formula  space group  case  expt.  functional  remark  result
monoclinic Ru2Co2Ni  P2/m  (001) in-plane biaxial strain of -3%, no out-of-plane cell relaxation  -  GGA-PBEsol  -  frequency of the lowest Γ-point optical mode (negative values denote imaginary frequencies) 99.55 cm-1
rhombohedral Zr2PdAl3  R-3m  -  -  HSE12s  -  mean atomic volume 17.3 Å3/atom
Al4HfTiO10  Amm2  -  -  HSE  without LO-TO splitting  highest optical phonon frequency at Γ 885 cm-1
cubic HfAuCuAl  F-43m  -  -  HISS  without LO-TO splitting  highest optical phonon frequency at Γ 230 cm-1
cubic Zr4PdPt3Ge4  P-43m  -  -  GGA-PBEsol  doubtful  εs 21.1
tetragonal K2TeBr4  I4/mmm  -  -  BEEF-vdW  -  calculated electronic band gap 1.67 eV
tetragonal Cs2K2OBr2  I4/mmm  constrained to the Cs2K2OI2 lattice  -  GGA-PBEsol  -  calculated lowest direct bandgap 1.403 eV
monoclinic ZnAsS3  C2/m  -  -  HSE06+D3  -  shortest Zn–X distance (X in the first shell) 2.561 Å; longest Zn–X distance (X = first-shell neighbor) 2.581 Å
tetragonal ordered WNbSi3.5Ge0.5  I4mm  -  -  GGA-PBEsol  -  enthalpy of formation -0.47 eV/atom
TiRh2Al3  Pm  -  -  r²SCAN  -  mean atomic volume 14.6 Å3/atom
cubic PbZn3Se4  P-43m  -  -  GGA-PBEsol  -  C11 65.40 GPa; C12 46.23 GPa; C44 -0.14 GPa; modulus of rigidity (Hill average) 2.42 GPa; isotropic Young's modulus in the Voigt–Reuss–Hill (VRH) scheme 7.14 GPa; polycrystalline Poisson's ratio ν (Hill average) 0.477
LaZnGa  P4/nmm  -  -  WC  -  density of electronic states g(E) within roughly 0.2 eV on either side of the Fermi level 0.743 states/eV per atom
tetragonal Ba4GeS5  I4  -  -  HSE  -  calculated electronic band gap 2.85 eV
orthorhombic YInO3  -  at p = 1.5 GPa  YInO3 (P63cm) at ambient pressure: band gap = 3.8 eV (powder, diffuse reflectance edge)  HISS+SOC  -  calculated electronic band gap 5.41 eV
trigonal InGa5As6  P31m  -  -  r²SCAN  -  hole effective mass mh* harmonically averaged over directions 0.121 m₀; largest normal-mode wavenumber at the simulation cell's Brillouin-zone center 269.8 cm-1; mixing energy relative to InAs and GaAs in the P63mc structure 7.658 meV atom⁻¹
tetragonal InZnGaAl2  I4mm  -  -  r²SCAN  -  density of electronic states g(E) within roughly 0.2 eV on either side of the Fermi level 0.319 states/eV per atom; direction-averaged ωp 7.335 eV; Drude ħω_p (ab-plane component) 7.969 eV; Drude plasma energy ħω_p along the c axis 5.866 eV; ρ × λ (directional average) 11.30 10⁻¹⁶ Ω m²; product of resistivity and electron mean free path in the ab plane 9.958 10⁻¹⁶ Ω m²
monoclinic MgPb2SnSeS3  Pm  -  -  GGA-PBEsol  -  modulus of rigidity (Hill average) 30.65 GPa; isotropic Young's modulus in the Voigt–Reuss–Hill (VRH) scheme 78.57 GPa; largest normal-mode wavenumber at the simulation cell's Brillouin-zone center 232.0 cm-1; mixing energy relative to MgPb2SnS4 and MgPb2SnSe4 in the P2/m structure 3.068 meV atom⁻¹; polycrystalline Poisson's ratio ν (Hill average) 0.282; vL (polycrystal) 3.976 km s⁻¹
trigonal Si3C  P3m1  at p = 9 GPa  -  DFT-LDA  -  density of electronic states g(E) within roughly 0.4 eV on either side of the Fermi level 0.297 states/eV per atom
rhombohedral ordered Mg0.4Cd0.4Zn0.2Te  R3m  -  -  MS-PBEl  -  calculated electronic band gap 1.30 eV
Ba2HfSe4  I4/mmm  +1% biaxial strain in the (001) plane  -  PBEsol+D3(BJ)  without LO-TO splitting  highest optical phonon frequency at Γ 245 cm-1
cubic NbPtGa  F-43m  -  -  DFT-LDA  -  electron band mass 0.11 m₀
Ni2CuAl3  P-3m1  -  -  HSE  without LO-TO splitting  highest optical phonon frequency at Γ 336 cm-1
tetragonal Ca2OTe  P4/nmm  -  -  r²SCAN  -  enthalpy of formation -2.56 eV/atom
CuZnHgBS4  I-4  -  -  SevenNet-l3i5 (machine-learned potential)  -  bulk modulus B0 72 GPa